Calculations on Ag8CuLa10Zn [I4/mmm, #139] with hybrid DFT (HSE06) yield a calculated bandgap energy of 0.00 eV.

Calculations on Mg4MnSe4Te [I-4, #82] with r²SCANh yield a calculated bandgap energy of 3.19 eV.

Calculations on AsGaIn5N5 [P3m1, #156] with hybrid DFT (HSE06) yield a calculated bandgap energy of 0.00 eV.

With HSE06@PBE, we obtain for Ag2KPS4 [I-42m, #121] a calculated bandgap energy of 2.37 eV. In the lab, it shows an optical gap of 2.92 eV (at an unstated temperature, from a Tauc plot).

With optB88-vdW, we obtain for CdTl4P4Se [R3m] (+3.6% uniaxial strain along [1-100]) a calculated bandgap energy of 0.00 eV.

Calculations on Ag8Hf [I4/mmm, #139] with DFT-PBEsol yield a calculated bandgap energy of 0.00 eV.

With optB88-vdW, we obtain for Co3Pd2 [P4/mmm, #123] a calculated bandgap energy of 0.00 eV.

With OFR2, we obtain for HfTe [P6_3/mmc, #194] a calculated bandgap energy of 0.00 eV.